First-principles data

r²SCAN gives α-indium iodate an average volume per atom of 16.3 Å³/atom. When In(IO3)3 (P63) is measured, the volume is 15.97 Å³/atom (293 K, diffraction). r2SCAN+rVV10 gives LaMgAuTe3 (P21/m, no. 11) an average volume per atom of 28.5 Å³/atom. r2SCAN+rVV10 predicts that K2Hg2SbAs (P3m1) has an average volume per atom of 31.2 Å³/atom. r²SCAN predicts that SrZnOTe (P212121, no. 19) has an average volume per atom of 23.1 Å³/atom. r2SCAN+U gives Fe10O9F11 (Pm, no. 6) an average volume per atom of 11.1 Å³/atom. r2SCAN+U+rVV10 gives Pb2VBr6 (R-3, no. 148) an average volume per atom of 31.2 Å³/atom. r²SCAN gives CrTa2Se4 (C2/m, no. 12) an average volume per atom of 19.8 Å³/atom. r²SCAN predicts that Yb4Cu2Sn5 (Pmmn, no. 59) has an average volume per atom of 24.4 Å³/atom. In the lab, it shows a volume of 24.60 Å³/atom (293 K, diffraction). r²SCAN predicts that Mg3Zr5 (Cmmm, no. 65) has an average volume per atom of 22.4 Å³/atom. r²SCAN predicts that AgZn(SO4)2 (C2/m, no. 12) has an average volume per atom of 12.2 Å³/atom. r²SCAN predicts that orthorhombic lutetium tungstate has an average volume per atom of 20.2 Å³/atom. r²SCAN gives BaPb2TeO6 (P21/c) an average volume per atom of 16.8 Å³/atom. r2SCAN+rVV10 gives Ag2AsCl5 (P1) an average volume per atom of 24.4 Å³/atom. r2SCAN+U gives Ba2YUO6 (I4/m, no. 87) an average volume per atom of 16.5 Å³/atom. r²SCAN predicts that La3ZnO6 (Cmc21, no. 36) has an average volume per atom of 15.9 Å³/atom. r²SCAN gives PtCu2Zn5 (I4/mmm) an average volume per atom of 13.2 Å³/atom. r2SCAN+rVV10 predicts that Fr2NaEuBr6 (Fm-3m, no. 225) has an average volume per atom of 36.5 Å³/atom. r²SCAN gives NaTl(BH4)2 (R-3m) an average volume per atom of 10.8 Å³/atom. r2SCAN+U+rVV10 predicts that FeGeF4 (C2/c, no. 15) has an average volume per atom of 13.9 Å³/atom. r2SCAN+rVV10 predicts that KAuI2Br2 (P21/c, no. 14) has an average volume per atom of 34.5 Å³/atom. r²SCAN predicts that Zr2VGa2 (P4/mbm, no. 127) has an average volume per atom of 18.5 Å³/atom. r²SCAN gives Ag5Au2Zn5 (C2/m, no. 12) an average volume per atom of 15.9 Å³/atom. r²SCAN predicts that CuAsS2 (R-3, no. 148) has an average volume per atom of 21.4 Å³/atom. r²SCAN gives HfPdSb (Pnma, no. 62) an average volume per atom of 19.3 Å³/atom. r2SCAN+rVV10 gives C13H12Br2N2Zn (P-1, no. 2) an average volume per atom of 11.4 Å³/atom. r2SCAN+rVV10 gives K2AmCl6 (P21/c) an average volume per atom of 29.4 Å³/atom. r2SCAN+rVV10 gives Rb3Ca2NpSe6 (C2/m, no. 12) an average volume per atom of 30.7 Å³/atom. r2SCAN+U predicts that LaNbVO6 (C2, no. 5) has an average volume per atom of 13.4 Å³/atom. r2SCAN+U gives NaBiNiO4 (Imma, no. 74) an average volume per atom of 13.2 Å³/atom. r²SCAN predicts that Mg2GaAl2 (Cmmm, no. 65) has an average volume per atom of 18.4 Å³/atom. r2SCAN+rVV10 gives C15H16INORu (P-1, no. 2) an average volume per atom of 10.0 Å³/atom. r²SCAN gives MgPdAu6 (Fmmm, no. 69) an average volume per atom of 17.1 Å³/atom.